Experiment gives unstrained MgGeO3 (Pbca) an optical gap of 5.68 eV (polycrystal, 295 K, diffuse reflectance). We ran HSE06 on magnesium metagermanate ilmenite (uniaxial strain ∥ [0001]: +1%) and found that its calculated E_gap is 5.97 eV.
We ran HSE06 on SiGe7 [#115] (4.5 GPa) and found that its calculated E_gap is 0.84 eV.
When UCdO4 [R-3m] (+1.5% biaxial strain in the (0001) plane) is calculated with DD-RSH-CAM, the calculated E_gap is 4.54 eV.
We ran HSE06 on Rb2CdGe [Cmcm] and found that its calculated E_gap is 0.56 eV.
We ran r2SCAN+rVV10 on Pt3PdGe4 [#6] and found that its calculated E_gap is 0.00 eV.
We ran BEEF-vdW on Mn3Fe3Co2Pt2 [#99] (constrained to the Mn3Fe3Co2Ni2 lattice) (remark: doubtful) and found that its calculated E_gap is 0.00 eV.
We ran HISS on ErZrCo2 [#225] (biaxially strained by +3% in the (110) plane) and found that its calculated E_gap is 0.00 eV.
We ran DD-r2SCANH on Cs3KAg2P2 [#6] and found that its calculated E_gap is 2.04 eV.
We ran HSE06+D3 on SiCl3 [#148] (1 GPa) and found that its calculated E_gap is 6.27 eV.
When C7H4I2Se [#11] is calculated with HSE06+D3(BJ), the calculated E_gap is 1.41 eV.
When Sc3P2Bi [#194] (uniaxial strain ∥ [0001]: -3%) is calculated with HSE06, the calculated E_gap is 0.00 eV.
In the lab, unstrained GeSe (orthorhombic, Pnma) shows a band gap of 1.1 eV (indirect). When α-GeSe [Pnma] (+0.75% uniaxial strain along [010]) is calculated with LDA, the calculated E_gap is 0.80 eV.
When unstrained ZnS (6H, P63mc) is measured, the band gap is 3.84 eV. When 6H-zinc(II) sulfide (biaxially strained by +1% in the (10-10) plane) is calculated with r2SCAN, the calculated E_gap is 2.62 eV.
When LiLa2RuO6 [#12] is calculated with r2SCAN, the calculated E_gap is 0.95 eV.
We ran HSE06 on NbRh4Al [F-43m] (on the lattice of NbCo4Al) and found that its calculated E_gap is 0.00 eV.
We ran HSE06 on Zn4SSe3 [#38] (uniaxial strain ∥ [010]: -0.5%) and found that its calculated E_gap is 2.54 eV.